How well do first-principles methods describe KAg2PS4 (I-42m)?

Lattice constant c
- calculated, revPBE: 8.834 Å
- calculated, SCAN: 8.238 Å
- calculated, HSEsol: 8.279 Å
- calculated, PBE: 8.57 Å
- calculated, LDA: 8.125 Å
- calculated, vdW-DF2: 8.472 Å
- calculated, PBE0: 8.452 Å
- calculated, r²SCAN: 8.245 Å
- calculated, PBEsol: 8.278 Å
- calculated, HSE06: 8.474 Å
- calculated, revPBE+D3: 7.825 Å
- calculated, vdW-DF3-opt2: 8.096 Å
- calculated, BEEF-vdW: 8.421 Å
- calculated, HSE06+D3: 7.967 Å
- expt.: 8.155 Å (single crystal, 293 K, single-crystal X-ray diffraction)
- expt.: 8.169 Å (diffraction)